Q: What does DFT-PBEsol give for NbPt$_3$Ti (I4mm)?
A: The bulk modulus K is 243 GPa.

Q: What does r2SCAN+rVV10 give for N$_8$P$_4$PbSn (Pc)?
A: The bulk modulus K is 105 GPa.

Q: What does DFT-r2SCAN give for Pt5Hg4Bi4 (R-3m)?
A: The bulk modulus K is 88 GPa.

Task: estimate the DFT-r2SCAN result for Cl$_4$I$_5$Re$_3$ (P2$_1$/m).
Answer: bulk modulus K 5 GPa

Q: What does DFT-r2SCAN give for OsPdRe$_2$Ti$_4$ (P4/mmm)?
A: The bulk modulus K is 231 GPa.

Q: What does DFT-r2SCAN give for AgCdMgSe$_4$Tl (P$\bar{4}$2c)?
A: The bulk modulus K is 48 GPa.

Task: estimate the DFT-r2SCAN result for KS$_4$Ti$_2$ (P2$_1$/m).
Answer: bulk modulus K 36 GPa

Q: What does r2SCAN+rVV10 give for O$_4$Y$_2$ (C2/m)?
A: The bulk modulus K is 148 GPa.

Q: What does r2SCAN+rVV10 give for half-Heusler TiPtSn (F-43m)?
A: The bulk modulus K is 156 GPa.

Q: What does DFT-r2SCAN give for Ba$_2$EuZn$_2$ (Cmcm)?
A: The bulk modulus K is 16 GPa.

Task: estimate the DFT-r2SCAN result for O$_6$Sr$_4$Ti (R$\bar{3}$c).
Answer: bulk modulus K 104 GPa

Task: estimate the DFT-r2SCAN result for Al$_2$O$_3$ (P$\bar{1}$).
Answer: bulk modulus K 201 GPa
Experimentally, Al2O3 (corundum, R-3c) has a bulk modulus of 253 GPa (adiabatic).

Q: What does r2SCAN+rVV10 give for Be$_7$H$_4$Te$_5$ (P1)?
A: The bulk modulus K is 49 GPa.

Q: What does DFT-r2SCAN give for CrO$_8$RuSr$_2$ (I$\bar{4}$m2)?
A: The bulk modulus K is 66 GPa.

Task: estimate the DFT-r2SCAN result for L12 FePd$_3$.
Answer: bulk modulus K 187 GPa
When it is measured, the bulk modulus is 188 GPa (atomically ordered cubic (Cu3Au type), single crystal, high-pressure single-crystal neutron diffraction).

Task: estimate the DFT-r2SCAN result for VWMn2Si8 (Pmmm).
Answer: bulk modulus K 201 GPa

Q: What does r2SCAN+rVV10 give for As$_2$Mg$_4$Se$_2$Te$_3$Zn$_4$ (R3m)?
A: The bulk modulus K is 46 GPa.

Task: estimate the DFT-r2SCAN result for Lu$_2$O$_{10}$Rb$_2$Ti$_3$ (P2$_1$/c).
Answer: bulk modulus K 94 GPa

Task: estimate the r2SCAN+rVV10 result for CdS (Imm2).
Answer: bulk modulus K 29 GPa
As measured, CdS (P63mc) has a bulk modulus of 62 GPa.

Q: What does DFT-r2SCAN give for GeO$_{47}$Ti$_{15}$Zr$_8$ (P1)?
A: The bulk modulus K is 189 GPa.

Task: estimate the DFT-r2SCAN result for Al$_4$AuCu$_5$Ga$_2$O$_{12}$ (P2/m).
Answer: bulk modulus K 184 GPa

Q: What does DFT-r2SCAN give for AgFeS2 (Pna21)?
A: The bulk modulus K is 66 GPa.

Task: estimate the r2SCAN+U result for orthorhombic O$_2$W.
Answer: bulk modulus K 239 GPa

Task: estimate the DFT-r2SCAN result for BeCsH$_5$Si (P2$_1$/c).
Answer: bulk modulus K 8 GPa